Calculated properties

According to r²SCAN, CuIn [P6₃/mmc, No. 194] (under uniaxial strain of +3% in the [11̄00] direction, other dimensions fixed) has a lowest optical phonon frequency at Γ (imaginary shown as negative) of 94.35 cm^-1.
At the MACE-MPA-0 (machine-learned potential) level, AgCu₂AsTe₄ [I4̄2m, No. 121] shows a bulk modulus B of 41 GPa.
At the mBEEF level, ordered Cd₀.₂₅Zn₀.₇₅Te [P4̄3m, No. 215] shows a ΔEf of -0.5 eV/atom.
At the PBE0 level, AlN [F-43m] (+0.75% uniaxial strain along [111]) shows a calculated lowest direct band-gap energy E_dir of 6.441 eV. Experiment gives AlN (F-43m) a smallest direct gap of 5.93 eV (film, spectroscopic ellipsometry).
At the GGA-PBEsol level, SrMgGa₃ [I4̄m2, No. 119] shows a mean atomic volume of 22 Å^3/atom.
According to r²SCAN+D3(BJ)-ATM, Sr₃WO₆ (tristrontium tungstate) [C2/m, No. 12] has an electron effective mass of 0.99 m₀.
According to M06-SX, Zn4As2IBr [I-4] has a calculated lowest direct band-gap energy E_dir of 2.317 eV.
At the evGW0@r²SCAN level, CuGa3As2Te2 [P-4m2] (-0.5% biaxial strain in the (110) plane) shows a calculated lowest direct band-gap energy E_dir of 0.755 eV.
According to evGW0@r²SCAN, chalcopyrite zinc germanium diarsenide (under uniaxial strain of -3% in the [100] direction, other dimensions fixed) has a calculated lowest direct band-gap energy E_dir of 1.325 eV. As measured, unstrained ZnGeAs2 (I-42d) has a band gap of 1.15 eV.
According to HSE06+D3(BJ), InSbS₃ [Cmc2₁, No. 36] has a mean atomic volume of 23 Å^3/atom.
At the HSE level, rock-salt GaN [Fm-3m] shows a calculated band gap of 1.9 eV. In the lab, GaN (hexagonal) shows a band gap of 3.4 eV (298 K, direct, approximate).
At the DD-RSH-CAM level, zinc-blende magnesium monosulfide shows a calculated band gap of 5.5 eV.